{"formula": "Mn5O8", "sg": "C2/m", "xc": "DFT-r2SCAN", "theoretical smallest direct gap [eV]": 0.96}
{"formula": "RbAgSc2Se4", "sg": "Cmcm", "xc": "r2SCAN+rVV10", "net magnetization [μB per atom]": 0.00}
{"formula": "BaYCuFeO5", "sg": "P4mm", "xc": "DFT-r2SCAN", "theoretical density [g/cc]": 6.14, "energy relative to the most stable decomposition products [meV/atom]": -20, "atomization energy per atom [eV/atom]": 5.65}
{"formula": "ScAuGe", "sg": "P63/mmc", "xc": "DFT-PBE", "V/N [Å³/atom]": 19.1, "measured": "ScAuGe (P63mc): volume 18.34 Å³/atom (diffraction)"}